[DFT-r2SCAN] Hf₄MnIr₃ in I4/mmm, no. 139: atomic volume = 17.0 A^3/atom
[DFT-r2SCAN] BaSr₅In₆ in Cmmm, no. 65: atomic volume = 34.3 A^3/atom
[DFT-r2SCAN] Mg₃Pt₄Cu in P4/mmm, no. 123: atomic volume = 14.9 A^3/atom
[DFT-r2SCAN] CaCuAgSn2 in I-4m2: atomic volume = 23.0 A^3/atom
[DFT-r2SCAN] La3Ag2Au9 in Immm: atomic volume = 22.0 A^3/atom
[r2SCAN+rVV10] C₂₄H₂₆N₂O₁₄Zn₂ in P-1, no. 2: atomic volume = 9.2 A^3/atom
[r2SCAN+rVV10] Cs₂TlI₅ in I4mm, no. 107: atomic volume = 50.2 A^3/atom
[DFT-r2SCAN] Ca₃In₂Ga₄ in P3m1, no. 156: atomic volume = 23.1 A^3/atom
[DFT-r2SCAN] MgAg₅ in C2/m, no. 12: atomic volume = 17.4 A^3/atom
[DFT-r2SCAN] TmRuB2 in Pnma: atomic volume = 12.0 A^3/atom
[DFT-r2SCAN] V₂Si in Pnma, no. 62: atomic volume = 12.9 A^3/atom
[r2SCAN+rVV10] RuSiON₅H₁₂F₇ in Pc, no. 7: atomic volume = 8.7 A^3/atom; vs experiment: volume = 8.91 Å³/atom (100 K, diffraction)
[r2SCAN+rVV10] COS in R3m, no. 160: atomic volume = 20.3 A^3/atom
[r2SCAN+rVV10] CsKGeSeS₂ in C2/m, no. 12: atomic volume = 31.3 A^3/atom
[r2SCAN+U] Na₃Sc₂MoO₆ in C2/m, no. 12: atomic volume = 11.7 A^3/atom
[DFT-r2SCAN] MnFePd₆ in P4/mmm, no. 123: atomic volume = 14.6 A^3/atom
[DFT-r2SCAN] Y₃PdAg₂In₃ in P-62m, no. 189: atomic volume = 22.7 A^3/atom
[r2SCAN+rVV10] Ta3PoI7 in P3m1: atomic volume = 32.6 A^3/atom
[DFT-r2SCAN] LaPdSi in P6₃/mmc, no. 194: atomic volume = 22.5 A^3/atom
[DFT-r2SCAN] YMgHg2 in Fm-3m: atomic volume = 22.6 A^3/atom
[r2SCAN+U+rVV10] Ba2NiCl6 in P21/c: atomic volume = 26.3 A^3/atom
[DFT-r2SCAN] KCo₂Se₃ in P2₁/m, no. 11: atomic volume = 22.0 A^3/atom
[r2SCAN+rVV10] Rb2PtBr2Cl4 in I4/mmm: atomic volume = 27.9 A^3/atom
[r2SCAN+rVV10] BaCrSe₃ in C222₁, no. 20: atomic volume = 24.8 A^3/atom